{"formula": "Tl3Cu5O4", "sg": "C2", "xc": "MACE-MPA-0 (machine-learned potential)", "bulk modulus B [GPa]": 29}
{"formula": "orthorhombic NiLiF4", "sg": "Cmmm", "xc": "SevenNet-0 (machine-learned potential)", "volume per atom [Å^3/atom]": 10.7}
{"formula": "orthorhombic Al4PtCoRh2", "sg": "Cmmm", "xc": "r²SCAN+rVV10", "net magnetic moment μ [μB per atom]": 0.16}
{"formula": "α-NaAlO2", "sg": "R-3m", "xc": "DFT (PBEsol)", "volume per atom [Å^3/atom]": 9.5}
{"formula": "hexagonal CrWSb2", "sg": "P-6m2", "xc": "MACE-MPA-0 (machine-learned potential)", "remark": "not the ground state; doubtful: it relaxed to a cell whose proportions differ from the given one's by over 8%", "volume per atom [Å^3/atom]": 19.9}
{"formula": "cubic barium chloride", "sg": "Fm-3m", "case": "-0.75% uniaxial strain along [001]", "xc": "PET-MAD-S 1.6 (machine-learned potential)", "volume per atom [Å^3/atom]": 32.8, "experiment": "unstrained BaCl2 (Fm-3m): volume = 32.95 Å³/atom (diffraction)"}
{"formula": "LiMnRhO4", "sg": "Imma", "case": "+2% uniaxial strain along [100]", "xc": "DFT (PBEsol)", "maximum first-shell Mn–neighbour separation r_max [angstrom]": 1.933, "average strain perpendicular to the loading direction [%]": -0.579}
{"formula": "TiTaW2Co12", "sg": "Amm2", "case": "-1.5% biaxial strain in the (001) plane", "xc": "DFT (LDA)", "calculated energy band gap [eV]": 0.00}